DFT results

With RPBE, we obtain for Rb8SnGeS8 in F-43m (+1.5% uniaxial strain along [001]) a theoretical energy band gap of 2.27 eV.
With PBE, we obtain for TiMoN2 in P-3m1 (remark: doubtful) a mean density of states in a window of roughly ±0.2 eV centred on EF of 0.291 states/eV per atom and an average vF of 3.348 10⁵ m/s.
With PET-OMat-S (machine-learned potential), we obtain for Ni2CuIn3 in Cmmm an atomic volume of 18.0 Å3/atom.
Calculations on TiTa2NbO8 in Immm (pressurized to 4 GPa) with PBEsol yield a theoretical energy band gap of 0.00 eV.
With SevenNet-0 (machine-learned potential), we obtain for ordered Zr0.5Ti0.5Si0.5Ge0.5 in Pmm2 an atomic volume of 17.1 Å3/atom.
Calculations on ordered Hf0.5Zr0.5O2 in P21/c with LDA (remark: doubtful: it includes the strain energy of another functional's geometry) yield a ΔHf of -3.80 eV atom⁻¹.
Calculations on AlB3N4 in Imm2 (pressurized to 4.5 GPa) with r²SCAN+D3(BJ) yield an atomic volume of 9.1 Å3/atom.
With PBE, we obtain for molybdenum phosphide in P63/mmc a ΔHf of -0.07 eV atom⁻¹.
Calculations on ordered PtGe0.5Si0.5 in Pmc21 (sheared by +3.38% between the [001] and [100] axes) with r2SCAN yield a mean density of states in a window of roughly ±0.2 eV centred on EF of 0.226 states/eV per atom, a strain-induced change in total energy of 3.063 meV per atom and a shear stress τ of 1.825 GPa.
With GFN1-xTB (tight binding), we obtain for ordered CoGe0.25Si0.75 in R3 (+1.5% [0001] uniaxial strain) a strain-induced change in total energy of 1.203 meV per atom and a uniaxial stress (tension positive) of 2.276 GPa.
Calculations on WSbBr in P-6m2 with vdW-DF (remark: doubtful: it includes the strain energy of another functional's geometry) yield a ΔHf of 0.35 eV atom⁻¹.
With PBE, we obtain for AuInSeTe in P3m1 an atomic volume of 31.7 Å3/atom.
In experiments on ZnS (P63mc), the volume is 19.81 Å³/atom (4-layer polytype, diffraction). With revPBE+D3(BJ), we obtain for 4H-ZnS in P63mc an atomic volume of 19.1 Å3/atom.
With PBE, we obtain for CdMn3Te4 in R3m a magnetic moment of 1.88 μ_B/atom.
With GW (G0W0 from LDA), we obtain for InGaAlP3 in P3m1 (sheared by +1.2% between the [1-100] and [0001] axes) a theoretical smallest direct gap of 1.617 eV.
Calculations on MoReS2Se2 in P3m1 with LDA (VWN) yield a mean density of states in a window of roughly ±0.2 eV centred on EF of 0.468 states/eV per atom.
Calculations on wurtzite indium(III) nitride (-0.8% equibiaxial strain in (0001)) with LDA yield a lattice strain perpendicular to the (0001) planes of 0.670 %.
With r2SCAN, we obtain for In2AlAs3 in I-4m2 (-1% uniaxial strain along [110]) an a of 4.199 Å, a c of 17.95 Å, a ρ of 5.051 g/cm³, an average nearest-neighbor distance of 2.554 Å, a smallest first-neighbour distance of aluminum of 2.486 Å and a d_max from Al to its first coordination shell of 2.486 Å.
With AM05, we obtain for Al4As3Bi in P3m1 a ΔHf of -0.21 eV atom⁻¹.
With PBEsol, we obtain for ordered Mg0.25Cd0.25Zn0.5O in Cm (remark: doubtful) a static dielectric constant ε0 of 9.8.
With r2SCAN, we obtain for ordered Hf0.25Zr0.25Ti0.5GeSi in C222 (uniaxial ε_[010] = +1.5%, ε⊥ = 0) a mean density of states in a window of roughly ±0.4 eV centred on EF of 0.343 states/eV per atom, a strain-induced change in total energy of 3.594 meV per atom and a uniaxial stress (tension positive) of 5.088 GPa.
With WC, we obtain for scandium tantalate in Cmmm a theoretical smallest direct gap of 2.538 eV.
Calculations on Ti4ZnSnN2 in P-6m2 with optB86b-vdW yield an atomic volume of 13.6 Å3/atom.
With PBE, we obtain for Na3AuO2 in R-3c (remark: doubtful) a mh* (harmonic average over directions) of 2.854 m_e.
Measurements on K2IrF6 (P-3m1) find a = 5.8, c = 4.63 Å (hexagonal, X-ray powder diffraction). Calculations on potassium hexafluoroiridate(IV) in P-3m1 with r2SCAN yield an a of 5.767 Å, a c of 4.584 Å, a ρ of 4.834 g/cm³ and an average nearest-neighbor distance of 2.134 Å.
Calculations on ordered Sn0.2Ge0.8Se in Cm (-2% equibiaxial strain in (001)) with PBEsol yield an atomic volume of 22.4 Å3/atom.
Experimentally, FeI3O9 (P63) has an ordered moment of 4.08 μB (for Fe, 1.6 K, neutron powder diffraction). Calculations on FeI3O9 in P63 with PBEsol (remark: not the ground state) yield a maximum spin magnetic moment on a single atom of 3.849 μB.
Measurements on K2MoO4 (C2/m) find a static permittivity of 6.37 (at room temperature, by microwave dielectric resonance, on a polycrystal). With PBEsol, we obtain for dipotassium molybdate in Fd-3m a static dielectric constant ε0 of 6.4.
Calculations on ordered Sn0.0625Ge0.1875Si0.75 in R3m with LDA yield a ΔHf of 0.05 eV atom⁻¹.
Calculations on cubic perovskite KNiF3 in Pm-3m (-0.75% biaxial strain in the (001) plane) with r2SCAN (remark: not the ground state) yield a min. optical phonon freq. at Γ (imag. as negative) of 130.1 cm⁻¹.
With PBE, we obtain for a sheet of In5GaTe4Se2 an EA of 3.86 eV.
As measured, unstrained CuBr (F-43m) has a volume of 23.09 Å³/atom (diffraction). With GFN1-xTB (tight binding), we obtain for γ-cuprous bromide in F-43m (+2% equibiaxial strain in (111)) an atomic volume of 25.0 Å3/atom.